Task: estimate the PBE result for TiCrC2 (11-20) [R-3m] (7.3 Å film) (remark: doubtful).
Answer: work function 4.08 eV

Q: What does PBEsol give for H(i)^{×} in TiHfCN [P4/mmm] (32-atom cell)?
A: The greatest distance moved by any host atom is 0.181 Å.

Q: What does PBE+D3(BJ) give for a two-dimensional crystal of antimony tritelluride [R-3m] (3 layers) (remark: doubtful: the gap is so narrow that the bands may be inverted)?
A: The conduction-band effective mass is 0.09 m_0.

Q: What does PBE give for Cd substituting for In in Ga2InN3 [P-3m1] (1 in 4)?
A: The a-axis lattice constant is 3.121 Å, the c is 7.742 Å, the mean distance between the dopant and its 6 nearest neighbours is 2.370 Å and the relative change in volume per atom is 0.396 %.

Q: What does PBE+D3(BJ) give for Ge substituting for Ga in Al3GaO6 [Cm] (1 in 4) (remark: doubtful: it includes the strain energy of another functional's geometry)?
A: The substitutional energy is 2.61 eV.

Task: estimate the LDA result for Ni4InSb (11-20) [P-6m2] (6.4 Å film) (remark: doubtful: it includes the strain energy of another functional's geometry).
Answer: E_surf 1.54 J m-2

Task: estimate the vdW-DF-cx result for a two-dimensional crystal of HfSSe [P63mc] (2 layers) (remark: doubtful).
Answer: electron affinity (EA) 5.74 eV

Task: estimate the PBE result for CoAgCu2 (110) [P4/mmm] (3.8 Å film).
Answer: net spin moment 0.44 μB/atom

Q: What does PET-OMat-S+D3(BJ) (machine-learned potential) give for a sheet of rhombohedral Bi2Te3 [R-3m] (2 layers)?
A: The cleavage energy is 0.41 J m-2.

Q: What does vdW-DF2 give for ScAuSi [P-62m]?
A: The density of states N(E) averaged over approximately E_F ± 0.4 eV is 0.299 states/eV per atom.

Q: What does HSE06@PBE give for a two-dimensional crystal of α-germanium monoselenide (2 layers)?
A: The valence band maximum below the vacuum level is 4.79 eV.
In the lab, GeSe (orthorhombic layered, Pnma) shows an ionisation energy of 5.48 eV (XPS).

Task: estimate the PBEsol result for LaNi2Ge2 [I4/mmm].
Answer: density of states N(E) averaged over approximately E_F ± 0.2 eV 0.795 states/eV per atom

Q: What does SevenNet-l3i5 (machine-learned potential) give for HfTi2VO8 [P-1]?
A: The Hill shear modulus is 91.57 GPa, the isotropic Young's modulus in the Voigt–Reuss–Hill (VRH) scheme is 240.8 GPa, the highest Γ-point phonon frequency of the simulation cell is 761.1 cm^-1, the enthalpy of mixing ΔH_mix from the C2/m end members Ti3VO8 and Hf3VO8 is 7.551 meV atom⁻¹, the Poisson's ratio ν_H in the Hill approximation is 0.315 and the polycrystalline P-wave velocity is 7.741 km s⁻¹.

Task: estimate the PBEsol result for Al3InN4 [P-43m].
Answer: Hill shear modulus 95.91 GPa, isotropic Young's modulus in the Voigt–Reuss–Hill (VRH) scheme 244.8 GPa, enthalpy of mixing ΔH_mix from the F-43m end members AlN and InN 48.41 meV atom⁻¹, Poisson's ratio ν_H in the Hill approximation 0.276, empirical Vickers hardness estimate 14.48 GPa and polycrystalline P-wave velocity 8.293 km s⁻¹

Task: estimate the PBE result for a thin film exposing the (0001) face of elemental silver (about 14 Å thick, with Fe for the outermost Ag).
Answer: work function 4.25 eV

Task: estimate the PBEsol result for a thin film exposing the (110) face of radium (about 11 Å thick, with Ba for the outermost Ra).
Answer: density of states N(E) averaged over approximately E_F ± 0.2 eV 1.125 states/eV per atom

Task: estimate the WC result for Li(Mg) in MgZnSi2O6 [R3] (1 in 4).
Answer: net μ_spin per cell 0.999 μ_B and highest spin magnetic moment among all atomic sites 0.056 μ_B

Task: estimate the HSE06@PBE result for wurtzite magnesium telluride (10-10) [P63mc] (12.0 Å film).
Answer: electron affinity (EA) 3.12 eV

Q: What does r2SCAN give for V(Te)^{×} (site 6 of 6) in CdHgTe2 [Cm] (36-atom cell)?
A: The average nearest-neighbor outward relaxation at the defect site is -0.223 Å and the greatest distance moved by any host atom is 2.364 Å.

Q: What does r2SCAN+rVV10 give for VCoSi [F-43m]?
A: The formation energy from the elements is -0.54 eV atom⁻¹.

Q: What does PBE give for fluorite-type cobalt disilicide (111) (15.3 Å film)?
A: The density of states N(E) averaged over approximately E_F ± 0.2 eV is 0.457 states/eV per atom.

Task: estimate the LDA result for YIr2Si2 (100) [I4/mmm] (10.0 Å film).
Answer: E_surf 2.45 J m-2

Q: What does optB88-vdW give for Ga(Al) (site 2 of 4) in AgAl [Pm] (1 in 16)?
A: The density of states N(E) averaged over approximately E_F ± 0.4 eV is 0.309 states/eV per atom.

Task: estimate the HSE03 result for the (110) surface of ZrCoBi [F-43m] (4.4 Å film).
Answer: theoretical direct band gap 0.784 eV